compound, symmetry, case, theory, remark, calculated Eg [eV], lab value
Be4IrIn, "F-43m, cubic", -, r²SCAN, -, 0.2, -
Mg2In2O5, R3m, "+3% uniaxial strain along [0001], other dimensions held", HSE, -, 2.9, -
Ba4CaSe5, "I4/mmm, tetragonal", with the lattice vectors of Ba4CaTe5, HSE, -, 3.0, -
Ba3SrNb2O9, "P-3m1, trigonal", biaxially strained by +1.2% in the (0001) plane, HSE, -, 4.3, -
Sr2N2Cl, "C2/c, monoclinic", with the lattice vectors of Ba2N2Cl, GGA-PBEsol, -, 0.0, -
PdNi5, "P-6m2, hexagonal", -, LDA, -, 0.0, -
In2Al2PAs3, "Cm, monoclinic", with the lattice vectors of Ga2Al2PAs3, HSE, -, 1.6, -
Ta2ZnC, "R3m, rhombohedral", -, HSE, -, 0.0, -
MoO3, P63, -2.4% biaxial strain in the (10-10) plane, B1WC, -, 3.4, "unstrained MoO3 (Pnma): band gap = 2.8 eV (powder, diffuse reflectance)"
Bi2Te3-type indium sesquitelluride, -, [0001] axis strained uniaxially by +2.4%, rVV10, -, 0.0, "unstrained In2Te3 (α, F-43m): band gap = 1.12 eV (thermal gap, Hall effect)"
alpha-Ga2O3, R-3c, "-3.6% biaxial strain in the (10-10) plane, other dimensions held", BLYP, -, 2.5, "unstrained Ga2O3 (α, corundum, R-3c): band gap = 5.1 eV"
SnGeSi4, "I-4m2, tetragonal", "-2.25% equibiaxial strain in (001), other strain components zero", HLE16, -, 1.0, -
ZrOHI, "R-3m, rhombohedral", at 2 GPa, HSE06+D3(BJ), -, 3.0, -
Sn3Pb3Si4Ge2, Cm, -, HISS, doubtful, 0.2, -
Ga2AsSb, "Cm, monoclinic", -, r2SCAN+D4, -, 0.5, "GaAs0.5Sb0.5 (alloy, F-43m): band gap = 0.81 eV"
Nb3Ru4Cu, "I4/mmm, tetragonal", "-3.6% equibiaxial strain in (001), other strain components zero", HSE, -, 0.0, -
Ga2GeSe, "I-42d, tetragonal", at 2 GPa, GGA-PBEsol, -, 0.5, -
L12 CrPt3, -, biaxially strained by +1.5% in the (001) plane, PBEsol+DMFT, -, 0.0, -
calcium ferrate(VI), "I41/a, tetragonal", -, r2SCANh, -, 2.5, -
HfZrSi2As2, "P4mm, tetragonal", with the lattice vectors of HfZrGe2As2, HSE, -, 0.0, -
Ag5Sn, "C2, monoclinic", biaxially strained by -3% in the (100) plane, HSE, -, 0.0, -
InAlN2, "I-42d, tetragonal", [001] axis strained uniaxially by -1.5%, revPBE0, -, 3.2, "Al0.5In0.5N (alloy, wurtzite, P63mc): optical gap = 2.56 eV (film, sputtered on sapphire, degenerate n-type 10^20-10^21 cm-3, Burstein-Moss shifted)"
Pb3GeSi10, "R3m, rhombohedral", -, LDA, -, 0.0, -
Sc6Zn2CO, Fm-3m, -, HSE, -, 0.0, -
monoclinic disilver carbonate, -, biaxially strained by +0.75% in the (010) plane, LDA, -, 0.4, "unstrained Ag2CO3 (monoclinic, P21/m): band gap = 2.5 eV"
Pb3Zn2S2Se3, "R3m, rhombohedral", -, HSE, -, 1.2, -
Cs2TeCl2Br4, "I4/mmm, tetragonal", -, HSE, -, 2.9, -
La2CuBiS5, "Ima2, orthorhombic", -, GW (G0W0 from PBE), -, 2.3, -
Ba3Sc4O9, "R-3, rhombohedral", -, DD-r2SCANH+SOC, -, 5.9, -
boron nitride, "F-43m, cubic", shear strain of +1.5% between the [110] and [001] directions, sX-LDA, -, 5.5, "unstrained BN (zinc blende, F-43m): band gap = 6.36 eV (8 K, luminescence excitation spectroscopy)"
MgZnS2, P3m1, -1.2% biaxial strain in the (0001) plane, GGA-PBEsol, -, 2.4, -
Ru2AlNi, "Pmm2, orthorhombic", -, HSE, -, 0.0, -